Computed values

When the Al2Ga3As4Sb(010) surface in #8 (6.1 Å thick film) is calculated with HSE06, the average nearest-neighbor distance ⟨dNN⟩ is 2.467 Å, the film thickness t from the outermost nuclear positions is 4.866 Å and the minimum nearest-neighbour distance is 2.419 Å.
We ran HSE06 on Fe substituting for Nb in Li3NbO4 in I-43m (1 in 4) (remark: doubtful) and found that its ΔE_sub is 7.03 eV.
We ran r2SCAN on Ge substituting for Ga (site 2 of 2) in Ga3AlAs4 in Pmm2 (1 in 12) (remark: doubtful) and found that its ΔE_sub is 1.81 eV.
When a (110) surface slab of AgPt (around 8 Å thick, {100} surface in the parent cubic setting) is calculated with BEEF-vdW, the density of states within about 0.2 eV of the Fermi energy is 0.695 states/eV per atom.
We ran HSE06 on Cu5Ag in #123 (remark: doubtful: it includes the strain energy of another functional's geometry) and found that its formation enthalpy is 0.05 eV atom⁻¹.
We ran LDA on a neutral Au-on-Al antisite in AlAuV4C2 in #187 (32-atom supercell, referenced to the pure elements) (remark: doubtful: it includes the strain energy of another functional's geometry) and found that its energy of formation is 0.14 eV.
When Ba2PdSe in R-3m is calculated with PBEsol (remark: doubtful), the mean electronic dielectric constant ε∞ is 9.290 and the polarization-averaged long-wavelength refractive index is 3.048.
When neutral interstitial Mo in ReVMo2Te8 in #44 (cell size N_atoms = 24) is calculated with PBEsol+DMFT, the maximum long-time d-shell magnetic moment in the paramagnetic phase is 0.978 μB and the highest instantaneous on-site magnetic moment of the d electrons is 2.091 μB.
When Fe replacing Ta in thoreaulite (SnTa2O6) (site fraction 1/8) is calculated with r2SCAN+rVV10 (remark: doubtful: differences from other cells or methods may come from unequal k-meshes, smearings or other settings), the maximum local spin moment is 1.878 μB.
When Mo2S3Te in #164 is calculated with HSE12, the computed largest Eg near the Fermi energy is 0.824 eV and the computed energy gap between occupied and unoccupied states is 0.824 eV.
We ran mTASK on Al replacing Se (site 1 of 2) in epsilon-InSe in #187 (site fraction 1/16) (remark: doubtful: the moment doesn't fit the electron count, so bands are partly filled on this k-mesh) and found that its net spin magnetic moment per cell is 0.778 μB and its maximum local spin moment is 0.094 μB.
We ran HSE12s on Al substituting for Sn in AuInSn in P42/mmc (1 in 8) and found that its density of states within about 0.4 eV of the Fermi energy is 0.319 states/eV per atom.
When Cd replacing Ga (site 1 of 4) in AlGa4P3As2 in #160 (site fraction 1/16) is calculated with SCAN+rVV10 (remark: doubtful: it includes the strain energy of another functional's geometry), the ΔE_sub is 1.37 eV.
We ran r2SCAN+D3(BJ) on a neutral S-on-Se antisite (site 2 of 8) in TiSn4S2Se8 in P3m1 (60-atom cell) (remark: doubtful: the cells may differ in a second way, such as a distortion that only some of them made, so their differences needn't come from the stated change) and found that its computed largest Eg near the Fermi energy is 0.387 eV and its computed energy gap between occupied and unoccupied states is 0.387 eV.
When the RbGeO6I(11-20) surface in #149 (7.6 Å thick film) is calculated with HSE06, the average nearest-neighbor distance ⟨dNN⟩ is 1.910 Å, the film thickness t from the outermost nuclear positions is 7.625 Å and the minimum nearest-neighbour distance is 1.652 Å.
We ran PBEsol on TiScSi in #129 and found that its computed energy gap is 0.00 eV.
We ran HSE06 on a neutral Ga monovacancy in GaBiSe3 in #2 (cell size N_atoms = 30) (remark: doubtful) and found that its net spin magnetic moment per cell is 1 μB.
We ran HSE06 on the CoV2BaO8(11-20) surface in #147 (7.7 Å thick film) and found that its electron affinity χ is 5.54 eV.
We ran r2SCAN+rVV10 on Sn substituting for Cu in orthorhombic CuGeO3 in Pmma (1 in 6) (remark: not the ground state; doubtful) and found that its ΔE_sub is 0.00 eV.
We ran PBEsol on CdSe in #5 and found that its atomic volume is 25.0 Å^3/atom. As measured, CdSe (P63mc) has a volume of 28.05 Å³/atom (diffraction).
When the (110) surface of MnAgAl2 in P4/mmm (5.9 Å film) is calculated with LDA (remark: doubtful), the density of states within about 0.2 eV of the Fermi energy is 0.622 states/eV per atom and the electron spin polarization in an energy window around EF is -35.31 %.
When Cr substituting for Zr in cubic BaZrO3 in Pm-3m (1 in 8) is calculated with r2SCAN+rVV10 (remark: doubtful: the run may have ended in a false, metastable or unconverged electronic or spin state), the computed largest Eg near the Fermi energy is 2.455 eV and the computed energy gap between occupied and unoccupied states is 0.000 eV. Experiment gives undoped BaZrO3 (perovskite, Pm-3m) a band gap of 5.0 eV (powder, optical spectroscopy).
When PdNbTe2 in #14 is calculated with rVV10 (remark: without LO-TO splitting), the highest optical phonon frequency at Γ is 219 1/cm.
When Al replacing Mn in MnLiPO4 in #63 (site fraction 1/4) is calculated with PBEsol (remark: not the ground state), the lattice parameter along the a axis is 5.517 Å, the b-axis length is 8.309 Å, the c-axis lattice parameter is 6.117 Å, the ⟨d⟩ from the doped site to its 6 NNs is 1.976 Å and the change in cell volume per atom is -3.184 %.
When LuSbO4 in #125 is calculated with r2SCAN, the CBM effective mass is 0.37 m_0.
We ran HSE06 on a neutral H interstitial in Cd4SnGeO8 in C2/m (28-atom cell, from the pure elements) (remark: doubtful: it includes the strain energy of another functional's geometry) and found that its energy of formation is 0.51 eV.
When SrNi2TeO6 in R3 is calculated with r2SCAN, the maximum local spin moment is 1.630 μB.
We ran TASK on BaVS2O8 in R-3 and found that its computed largest Eg near the Fermi energy is 2.785 eV and its computed energy gap between occupied and unoccupied states is 2.785 eV.
When ZnRh2Y2 in #15 is calculated with PBEsol, the Debye temperature ΘD from the average sound velocity is 262.8 K.
We ran BEEF-vdW on CdZn4S4Se in #82 (remark: doubtful: it includes the strain energy of another functional's geometry) and found that its formation enthalpy is -0.80 eV atom⁻¹.
We ran optB88-vdW on a neutral Sn vacancy (site 2 of 2) in MgPbSn4Se6 in P2/m (24-atom cell, from the pure elements) and found that its energy of formation is 1.32 eV.
We ran PET-OMAD-S (machine-learned potential) on InAlGaAs2Sb in P1 and found that its longitudinal sound speed in the polycrystalline material is 4.290 km/s, its polycrystalline shear wave velocity is 2.372 km/s and its Debye temperature ΘD from the average sound velocity is 264.2 K.